Computed values

rSCAN run on Ni2Ge (space group P63/mmc), +1.6% uniaxial strain along [11-20], other dimensions held finished: electronic DOS in a window of about ±0.2 eV centered on the Fermi energy = 0.590 states/eV per atom
PET-OMat-S (machine-learned potential) run on MgMnCu4Zn2 (space group P4/mmm), +1.5% biaxial strain in the (100) plane finished: ΔE vs. the undeformed cell = 3.491 meV/atom, ⟨σ_∥⟩ (tension positive) = 2.681 GPa
mBJ run on BaAl2HfO6 (space group P4/mmm) finished: directionally averaged hole effective mass (harmonic mean) = 2.453 m_e
PBEsol+DMFT run on BaMn2Ge2 (space group I4/mmm) finished: calculated energy band gap = 0.0 eV
PET-OMAD-S (machine-learned potential) run on MgHg2Zn3S6 (space group Cm) finished: enthalpy of formation = -0.7 eV/atom
MACE-MPA-0 (machine-learned potential) run on ZrCu2Si (space group P63/mmc) finished: lowest zone-center optical phonon frequency (negative if imaginary) = 98.29 cm^-1
PET-OMat-S (machine-learned potential) run on Ti5Mo4 (space group P-3m1) finished: G_VRH = 23.00 GPa, Young's modulus (Voigt–Reuss–Hill average) = 65.63 GPa, C11 = 182.0 GPa, C12 = 133.7 GPa, C13 = 128.2 GPa, C33 = 194.4 GPa
LDA run on HfCrIr2 (space group P2/m) finished: electronic DOS in a window of about ±0.2 eV centered on the Fermi energy = 0.796 states/eV per atom
PBEsol run on LiBa2CuO4 (space group P4/mmm) finished: enthalpy of formation = -1.9 eV/atom
HISS run on Fe5In (space group Cmmm) (remark: doubtful) finished: volume per atom = 15 A^3/atom
PBEsol run on Hf2Co3Ge (space group P63/mmc) finished: unit-cell parameter a = 4.966 Å, lattice parameter c = 7.613 Å, calculated density = 12.39 g/cm3, ⟨d_NN⟩ = 2.522 Å
HSE06+D3 run on ordered In0.5Ga0.5S0.25Se0.75 (space group Pm), (001) plane strained biaxially by -3.6%, remaining dimensions unchanged finished: calculated lowest direct band-gap energy E_dir = 2.130 eV, directionally averaged hole effective mass (harmonic mean) = 0.389 m_e
PBEsol run on AgSc2CSn (space group P4/mmm) finished: volume per atom = 17 A^3/atom
SevenNet-0+D3(BJ) (machine-learned potential) run on Mg2Hg3Zn2Te7 (space group R3m), -2.25% biaxial strain in the (10-10) plane, other dimensions held finished: ΔE vs. the undeformed cell = 10.19 meV/atom, ⟨σ_∥⟩ (tension positive) = -2.378 GPa
r²SCAN+rVV10 run on ordered Si3.5Ge0.5C3 (space group R3m) finished: electronic DOS in a window of about ±0.4 eV centered on the Fermi energy = 0.121 states/eV per atom
PBEsol run on silver cobaltite (AgCoO2) (space group R-3m) finished: enthalpy of formation = -0.7 eV/atom
PBEsol run on Sc2IrCu (space group Fm-3m) finished: compression modulus = 138 GPa
rev-vdW-DF2 run on ordered Hf0.25Zr0.75S0.25Te1.75 (space group P3m1), P = 6 GPa finished: volume per atom = 25 A^3/atom
HSE06 run on iridium monosilicide (IrSi) (space group P21/c), (001)-plane biaxial strain: -1.2% finished: volume per atom = 13 A^3/atom [expt.: unstrained IrSi (Pnma): volume = 13.99 Å³/atom (diffraction)]
r2SCAN run on ordered Zn0.5Mg0.5Se (space group P1) finished: electron effective mass = 0.17 m_e
PBEsol run on BaAgBi (space group P63/mmc), +3% biaxial strain in the (11-20) plane finished: ΔE vs. the undeformed cell = 11.78 meV/atom, ⟨σ_∥⟩ (tension positive) = 1.946 GPa
rVV10 run on C26H26Br2N2O3 (space group P-1) finished: enthalpy of formation = -0.1 eV/atom
PBEsol run on CrGa (space group Pm-3m), +1.6% uniaxial strain along [111] finished: net magnetic moment μ = 0.0 μB/atom
HSE06 run on HfMnSe4 (space group C2/m) finished: net magnetic moment μ = 0.5 μB/atom
rMS-RPBEl run on Sr2TeSe2 (space group I4/mmm), P = 4 GPa finished: directionally averaged hole effective mass (harmonic mean) = 0.528 m_e
r2SCAN run on Hf9Ni11 (space group I4/m), at 6 GPa finished: electronic DOS in a window of about ±0.4 eV centered on the Fermi energy = 0.599 states/eV per atom
PBEsol run on BaSr2Zn4 (space group Immm) finished: volume per atom = 29 A^3/atom
vdW-DF-C09 run on BaAuAg (space group C2/m), -1.5% uniaxial deformation along [100] finished: electronic DOS in a window of about ±0.2 eV centered on the Fermi energy = 0.393 states/eV per atom
PBEsol run on Fe4PtPdNi2 (space group Cmmm), at 2.5 GPa finished: unit-cell parameter a = 5.177 Å, lattice parameter b = 10.27 Å, lattice parameter c = 3.596 Å, calculated density = 11.16 g/cm3, ⟨d_NN⟩ = 2.468 Å, shortest Pt nearest-neighbour distance = 2.567 Å
TM run on PbGeAs2 (space group I-42d), P = 2 GPa (remark: doubtful: it relaxed to a cell whose proportions differ from the given one's by over 8%) finished: volume per atom = 24 A^3/atom
r²SCAN+D3(BJ) run on O1-nickel(IV) oxide (space group P-3m1), -1.6% uniaxial deformation along [1-100] finished: ΔE vs. the undeformed cell = 2.854 meV/atom, uniaxial normal stress (compression negative) = -5.794 GPa
HSE06 run on ordered Ba0.5Ca0.5Mg2Sb2 (space group Cmme) finished: calculated energy band gap = 0.6 eV